DFT results

PBEsol on HSE06 bands + SOC run on cubic gallium antimonide finished: directionally averaged electron mobility at room temperature = 48490 cm² V⁻¹ s⁻¹, directionally averaged electron mobility in the plane of the applied strain at room temperature = 48490 cm² V⁻¹ s⁻¹, 300 K electron mobility, perpendicular to the plane of strain = 48490 cm² V⁻¹ s⁻¹, directionally averaged hole mobility at room temperature = 962.4 cm² V⁻¹ s⁻¹, average μ_h in the strain plane at room temperature = 962.4 cm² V⁻¹ s⁻¹, 300 K hole mobility in the direction normal to the strained plane = 962.4 cm² V⁻¹ s⁻¹ [experiment: electron mobility = 4000 cm²/(V s) (cubic, 300 K), hole mobility = 1000 cm²/(V s) (zincblende)]
SCAN+rVV10 run on chalcopyrite copper indium telluride, -3% strain applied along the [100] axis finished: calculated electronic band gap = 0.2 eV [experiment: unstrained CuInTe2 (chalcopyrite, I-42d): band gap = 0.95 eV (298 K)]
r²SCAN run on modified-fluorite ruthenium dioxide finished: polycrystalline Poisson's ratio ν (Hill average) = 0.276, speed of sound (longitudinal, polycrystalline) = 8.253 km/s, polycrystalline shear wave velocity = 4.594 km/s, θ_D from elastic constants = 719.9 K [experiment: RuO2 (P42/mnm): Debye temperature = 587 K (single crystal, calorimetric, T^3 term of specific heat)]
PET-OMAD-S (machine-learned potential) run on B2 nickel monoaluminide (Pm-3m, cubic), +4.5% shear deformation between [001] and [110] (remark: without LO-TO splitting) finished: top zone-centre optical mode = 331 cm-1
r²SCAN run on rhombohedral BaO₆Pb₂Ru (R-3, rhombohedral), in the CaRuPb₂O₆ lattice finished: lowest ω_opt(Γ) (< 0 if imaginary) = 63.94 cm-1
PET-OMat-S (machine-learned potential) run on tetragonal AgCuV₃ (I4mm, tetragonal) finished: compression modulus = 146 GPa
HSE run on NaAlS2 (R3m) finished: calculated direct gap E_g,dir = 4.036 eV
HSE run on LiAlTe2 (P3m1) finished: max. Γ phonon freq. (computed cell) = 363.9 cm-1
GGA-PBEsol run on tetragonal HfHgInZr (I4/mmm, tetragonal), P = 15 GPa (remark: without LO-TO splitting) finished: top zone-centre optical mode = 238 cm-1
MACE-MPA-0 (machine-learned potential) run on tetragonal AsGeHf (P4/nmm, tetragonal) finished: compression modulus = 120 GPa
LDA run on Pb3Sn3SeS5 (Cm) finished: energy of mixing ΔE_mix (reference states: PbSnSe₂ and PbSnS₂, both in space group R3m) = 1.037 meV/atom
r2SCAN+SOC run on orthorhombic Al₃AsP₂ (C222, orthorhombic) finished: formation energy = -0.7 eV/atom
r²SCAN run on TiRhCuSn (F-43m) (remark: without LO-TO splitting) finished: top zone-centre optical mode = 210 cm-1
GGA-PBEsol run on tetragonal CdLi₂MgSb₂ (P-4m2, tetragonal) finished: θ_D from elastic constants = 270.1 K
AM05 run on triclinic CuF₆Sn (P-1, triclinic) (remark: doubtful) finished: magnetization M = 0.1 μB/atom
LDA run on tetragonal B₂CIr₂La (I4/mmm, tetragonal) finished: mean atomic volume = 13 Å3/atom